Simulation summary

Task: estimate the DFT (r2SCAN) result for the (010) face of monoclinic Cu2SnS3 (5.8 Å film).
Answer: calculated minimum direct band gap 0.417 eV

Task: estimate the DFT (PBE) result for zincblende Si0.5Ge0.5.
Answer: calculated minimum direct band gap 1.308 eV

Q: What does hybrid DFT (HSE06) give for a 2D sheet of HfSSe (P3m1) (1 layer)?
A: The calculated minimum direct band gap is 2.421 eV.

Q: What does PBE0@PBE give for the (010) face of Cd2ZnSTe2 (Cm) (4.4 Å film)?
A: The calculated minimum direct band gap is 3.663 eV.

Task: estimate the DFT-LDA result for the (100) face of BiYO2Te (I4mm) (3.9 Å film).
Answer: calculated minimum direct band gap 1.593 eV

Task: estimate the PBE+D3(BJ) result for Sn3S4Se2 (C2/m).
Answer: calculated minimum direct band gap 1.062 eV

Q: What does vdW-DF-cx give for the (010) surface of CsGaSe3 (P21/c) (6.4 Å film)?
A: The calculated minimum direct band gap is 2.233 eV.
In the lab, bulk CsGaSe3 (monoclinic, one-dimensional chains with diselenide units, P21/c) shows a band gap of 2.17 eV (powder, UV/vis diffuse reflectance).

Task: estimate the HSE06@PBE result for In3Se2S (Cm).
Answer: calculated minimum direct band gap 1.104 eV

Task: estimate the HSE06@PBE result for a thin film exposing the (10-11) face of LiNbO3 (about 9 Å thick, with Se for the outermost O).
Answer: calculated minimum direct band gap 3.457 eV

Task: estimate the HSE06@PBE result for the (110) face of zincblende SnC (3.6 Å film, hydrogen-capped).
Answer: calculated minimum direct band gap 4.153 eV

Task: estimate the HSE06@PBE result for a 2D sheet of ordered GaTe0.5Se0.5 (R3m) (3 layers).
Answer: calculated minimum direct band gap 1.296 eV
Experiment gives GaTe0.5Se0.5 (alloy, monoclinic, C2/m) a band gap of 1.8 eV (nanostructure, photoluminescence).

Task: estimate the hybrid DFT (HSE06) result for a sheet of GeBiSbTe4 (C2/m) (1 layer).
Answer: calculated minimum direct band gap 1.279 eV
In the lab, bulk GeBiSbTe4 (trigonal, R-3m) shows a band gap of 0.2 eV.